DFT results

Q: What does r2SCAN shifted to the HSE06 gap give for ordered Rb1.5Li0.5CrO4 (P-3m1)?
A: The onset of direct absorption at 1 per μm is 4.49 eV, the computed onset above band gap is 0.02 eV, the onset of direct absorption at 10 per μm is 4.58 eV, the direct absorption at 589 nm is 0.00 per μm and the efficiency of an ideal solar cell 0.5 μm thick by direct absorption is 0.0 %.

Q: What does r2SCAN+rVV10 give for indium monotelluride (P-6m2)?
A: The volume is 35.8 Å³/atom.
As measured, InTe (Fm-3m) has a volume of 29.22 Å³/atom (diffraction).

Task: estimate the r2SCAN result for Ba3RhZn2 (Pnma).
Answer: electrons per atom (filled shells, Ba 5p) 6.0, band centre from the Fermi level (filled shells, Ba 5p) -14.31 eV, electrons per atom (filled shells, Rh 4d) 9.0, band centre from the Fermi level (filled shells, Rh 4d) -1.98 eV, electrons per atom (filled shells, Zn 3d) 10 and band centre from the Fermi level (filled shells, Zn 3d) -7.36 eV

Q: What does r2SCAN+rVV10 give for Ag5AuTe6 (C2/m)?
A: The colour CIELAB (L*) is 79, the colour CIELAB (a*) is 17, the colour CIELAB (b*) is 45 and the colour CIELAB (C*) is 48.

Task: estimate the r2SCAN result for Fe4NiPd2Pt2 (C2/m).
Answer: states at the Fermi level per eV per atom of its element (Fe 3d) 0.68, states at the Fermi level per eV per atom of its element (Ni 3d) 0.59, states at the Fermi level per eV per atom of its element (Pd 4d) 0.23 and states at the Fermi level per eV per atom of its element (Pt 5d) 0.31

Task: estimate the r2SCAN+rVV10 result for AsPO4 (Pnma).
Answer: elastic constant (C11) 53.3 GPa, elastic constant (C12) 27.2 GPa, elastic constant (C13) 16.0 GPa, elastic constant (C22) 218 GPa, elastic constant (C23) 48.3 GPa and elastic constant (C33) 47.8 GPa

Q: What does r2SCAN give for CaMg2Zn6 (P6/mmm)?
A: The mean Bader basin volume (Ca) is 13.1 Å³, the mean Bader basin volume (Mg) is 6.9 Å³ and the mean Bader basin volume (Zn) is 22.7 Å³.

Task: estimate the r2SCAN result for CCuIrSr2 (P4/mmm).
Answer: shear modulus 35.6 GPa, Young's modulus 91.3 GPa, Poisson ratio 0.28, density 6.44 g/cm³, hydrostatic bulk modulus 61.5 GPa and universal anisotropy index 5.1

Task: estimate the r2SCAN result for CaGaIr2Ti (I-4m2).
Answer: volume 18.6 Å³/atom

Task: estimate the r2SCAN with spin–orbit coupling result for Hf2O12SV2 (Cc).
Answer: valence spin splitting 0.00 meV and conduction spin splitting 3 meV

Q: What does r2SCAN give for Mn4Cu2Ga2N (P4/mmm)?
A: The log moment slope with log volume is 0.95 and the hydrostatic bulk modulus is 100 GPa.

Q: What does r2SCAN give for AgCuGa2Se4 (I-4)?
A: The hole mass (in the ab plane) is 0.92 m_e and the hole mass (along c) is 0.47 m_e.